Calculated properties

Ta3Si in P42/n, #86 by GGA-PBEsol -> atomic volume 16.5 Å^3/atom
Ag15CuCd8Ge8OSe31 in P1 by HSEsol -> atomic volume 25.1 Å^3/atom
Ta36InSi17C18 in P-6m2 by r²SCAN -> atomic volume 13.8 Å^3/atom
BaIrAs2 in Cmcm, #63 by GGA-PBEsol -> atomic volume 22.1 Å^3/atom
Sc4V6C9 in Pm, #6, no spin by r²SCAN -> atomic volume 10.6 Å^3/atom
CsAlAs2Se4S in P1 by r²SCAN -> atomic volume 30.9 Å^3/atom
NaY2S3 in Immm by r²SCAN -> atomic volume 21.6 Å^3/atom
MgZnGe2AsP3 in P1 by r2SCAN+rVV10 -> atomic volume 21.4 Å^3/atom
HfTi2Sn3B2O9N2 in P3 by r²SCAN -> atomic volume 16.0 Å^3/atom
CsNaLiSb in Pmn21 by r2SCAN+rVV10 -> atomic volume 34.8 Å^3/atom
La2Ti3O9 in Cm, #8 by r²SCAN -> atomic volume 12.5 Å^3/atom
cubic perovskite potassium magnesium fluoride by r²SCAN -> atomic volume 12.6 Å^3/atom [experiment: volume = 12.67 Å³/atom (diffraction)]